First-principles data

Within DFT (r2SCAN), L11 PtCu (R-3m, no. 166) is found to have a phonon-limited in-plane resistivity ρab at 300 K of 2.872 μΩ cm, a 300 K lattice-scattering resistivity along c of 4.996 μΩ cm, a total EPC strength λ of 0.159 and a mean free path le of conduction electrons at 300 K of 27.87 nm. Within DFT-PBEsol, BaCaPBr (R3m, no. 160) is found to have an average volume per atom of 31 Å³/atom. Within r2SCAN+rVV10, Sn2Si5Ge (Pm) (remark: doubtful: the gap is so narrow that the bands may be inverted) is found to have a me* of 0.24 m_0. antiperovskite Co3MgC (Pm-3m, no. 221) was studied in DFT-PBEsol, where its theoretical density equals 6.832 g/cm³, its mean nearest-neighbor separation equals 2.018 Å, its a-axis lattice constant equals 3.728 Å and its mean Mg-site bond distance (CN = 12) equals 2.636 Å. Experiment gives Co3MgC (Pm-3m) a = 3.802 Å (powder X-ray diffraction). Within DFT (r2SCAN), wurtzite CdS (P63mc) (+3% uniaxial strain along [0001], other dimensions held) is found to have a calculated minimum direct band gap of 1.481 eV. In experiments on unstrained CdS (hexagonal (wurtzite), P63mc), the band gap is 2.44 eV (powder, UV-Vis diffuse reflectance). CuHg2GaS4 (copper mercury gallium sulfide) (I-4, no. 82) was studied in PET-OMat-S (machine-learned potential), where its lowest zone-centre optic mode frequency (negative when imaginary) equals 39.36 cm^-1, its average lattice thermal conductivity at 300 K equals 1.275 W m-1 K-1, its lattice thermal conductivity perpendicular to the c axis at 300 K equals 1.320 W m-1 K-1, its κL,c(300 K) equals 1.186 W m-1 K-1 and its directionally averaged lattice thermal conductivity at 300 K without isotope scattering equals 1.279 W m-1 K-1. ordered Si0.5Ge0.5S2 (I41/a, no. 88) was studied in r2SCAN+rVV10 (remark: doubtful: it includes the strain energy of another functional's geometry), where its enthalpy of formation equals -0.6 eV atom⁻¹. Within MACE-MPA-0+D3(BJ) (machine-learned potential), orthorhombic CuGeO3 (Pmma, no. 51) (biaxially strained by +1% in the (001) plane, cell otherwise fixed) (remark: not the ground state; without LO-TO splitting) is found to have a highest-frequency Γ mode without LO–TO splitting of 705 cm^-1. In experiments on unstrained CuGeO3 (orthorhombic, non-dimerized, Pmma), the highest zone-centre phonon is 890.9 cm⁻¹ (single crystal, inelastic neutron scattering). Bi3Sb2Te (P-3m1, no. 164) was studied in DFT (r2SCAN), where its bulk elastic modulus equals 55 GPa. Within DFT (r2SCAN), the Hf-Cr compound Hf4Cr (I4/m, no. 87) is found to have an average volume per atom of 20 Å³/atom. the Hf-Nb-Rh-Zn compound Hf2NbRh6Zn3 (Immm, no. 71) was studied in PBEsol+DMFT, where its maximum long-time d-shell magnetic moment in the paramagnetic phase equals 0.129 μB, its max. instantaneous d moment equals 1.680 μB and its mass enhancement m*/m equals 1.092. the Ca-Ag-Ga compound CaAg3Ga2 (Cmmm, no. 65) (ε_biax = +2% in the (001) plane) was studied in DFT-PBEsol (remark: doubtful), where its energy relative to the unstrained structure equals 6.105 meV atom⁻¹. the Ca-Pd-Cu compound Ca2PdCu (Fm-3m, no. 225) was studied in hybrid DFT (HSE06), where its near-Fermi-level density of states (DOS, window half-width ≈ 0.2 eV) equals 0.328 states/eV per atom, its average Fermi velocity equals 8.547 10⁵ m/s, its GH equals 22.64 GPa, its isotropic Young's modulus in the Voigt–Reuss–Hill (VRH) scheme equals 58.02 GPa, its elastic stiffness coefficient c11 equals 74.98 GPa and its elastic stiffness coefficient c12 equals 28.85 GPa. CuHg2GaTeS3 (P1) was studied in MACE-MPA-0 (machine-learned potential), where its average volume per atom equals 25 Å³/atom. the W-Al compound W3Al2 (P4/mbm, no. 127) was studied in hybrid DFT (HSE06) (remark: doubtful: it includes the strain energy of another functional's geometry), where its enthalpy of formation equals 0.3 eV atom⁻¹. ZrSn3S4Se4 (P3m1, no. 156) was studied in SevenNet-0 (machine-learned potential) (remark: doubtful: it includes the strain energy of another functional's geometry), where its enthalpy of formation equals -0.6 eV atom⁻¹. V2Nb4C3 (vanadium niobium carbide) (P-3m1, no. 164) was studied in DFT-PBEsol (remark: doubtful), where its near-Fermi-level density of states (DOS, window half-width ≈ 0.2 eV) equals 0.533 states/eV per atom. Within optB88-vdW+U, β-Co2As2O7 (C2/m) (at 5 GPa) is found to have a magnetic moment per atom of 0.5 μB per atom. SnSi3CGe3 (Pmm2) was studied in DFT (LDA), where its lowest zone-centre optic mode frequency (negative when imaginary) equals 94.93 cm^-1. InSnSb2 (indium tin antimonide) (Cmmm, no. 65) was studied in DFT-PBEsol (remark: without LO-TO splitting), where its highest-frequency Γ mode without LO–TO splitting equals 136 cm^-1. Within mBJ, MgLaAuP2 (magnesium lanthanum gold phosphide) (P3m1, no. 156) is found to have a me* of 0.59 m_0. Cd3HgS4 (P-43m) was studied in PET-OMat-S (machine-learned potential), where its average lattice thermal conductivity at 300 K equals 3.591 W m-1 K-1 and its directionally averaged lattice thermal conductivity at 300 K without isotope scattering equals 3.660 W m-1 K-1. Within DFT (r2SCAN), the Ti-Ga compound Ti5Ga (Cmmm, no. 65) is found to have an average volume per atom of 17 Å³/atom. Within mBJ, NbAs2 (niobium arsenide) (C2/m, no. 12) (ε_biax = +0.5% in the (001) plane) is found to have a calculated bandgap of 0.0 eV. Experimentally, unstrained NbAs2 (C2/m) has a band gap of 0 eV (a metal, no gap). Within DFT (r2SCAN), InGa6As4Sb3 (Cm, no. 8) is found to have an average volume per atom of 26 Å³/atom. Within HISS, ZrHfRu2 (Fm-3m) (on the lattice of ZrNbRu2) is found to have a calculated bandgap of 0.0 eV. Within rVV10, HfPtSSe3 (P3m1) (at 1.5 GPa) is found to have an average volume per atom of 23 Å³/atom. Sc2GeS (R-3m) was studied in MS0, where its enthalpy of formation equals -1.4 eV atom⁻¹. MgAu2F8 (C2/m) (-3% biaxial strain in the (001) plane) was studied in HSE06+D3(BJ), where its calculated minimum direct band gap equals 4.118 eV, its energy relative to the unstrained structure equals 11.77 meV atom⁻¹ and its avg. in-plane stress (+ = tension) equals -4.845 GPa. Ru5Co (P4/mmm) was studied in DFT (r2SCAN), where its magnetic moment per atom equals 0.0 μB per atom. Within DFT (r2SCAN), YNbO4 (yttrium niobium oxide) (P2/c, no. 13) (at a pressure of 7.5 GPa) is found to have an average volume per atom of 12 Å³/atom. As measured, YNbO4 (C2/c) at ambient pressure has a volume of 12.22 Å³/atom (diffraction). Al6NP5 (P3m1, no. 156) was studied in hybrid DFT (HSE06), where its calculated minimum direct band gap equals 1.484 eV and its harmonic mean of the directional hole effective masses equals 0.411 m_0.